crystal  symmetry  functional  atomic volume [A^3/atom]  measured
SrCaTiMnO6  Pmmm  SevenNet-l3i5+D3(BJ) (machine-learned potential)  11  -
Ge9Si  Cm  LDA  22  -
rock-salt CaO  Fm-3m  PBE+D3(BJ)  14  volume = 13.92 Å³/atom (300 K, diffraction)
Cs3Rb2Ca2As3  Imm2  PBE  39  -
NiCuSb2  P-3m1  PBEsol  18  volume = 18.26 Å³/atom (diffraction)
Fe2PtNi9  P-3m1  EAM (force field)  11  -
InAlPAs  R3m  PBEsol  24  -
YNbSi4  Amm2  PBE  17  -
face-centered cubic technetium  -  WC  14  Tc (P63/mmc): volume = 14.30 Å³/atom (diffraction)
ordered Sr1.5Ca1.5Hg2  Amm2  MACE-MPA-0 (machine-learned potential)  34  -
InN (indium(III) nitride)  -  r2SCAN  16  volume = 15.39 Å³/atom (diffraction)
ordered Ga0.75Al0.25N  Pm  PBEsol  11  -
Ge2PbC3  P3m1  rev-vdW-DF2  14  -
SrAgCuSi  R3m  PET-MAD-S 1.6 (machine-learned potential)  21  -
La3YAl8  P-4m2  PBE  22  -
TaNb5O15  P1  SevenNet-0+D3(BJ) (machine-learned potential)  13  -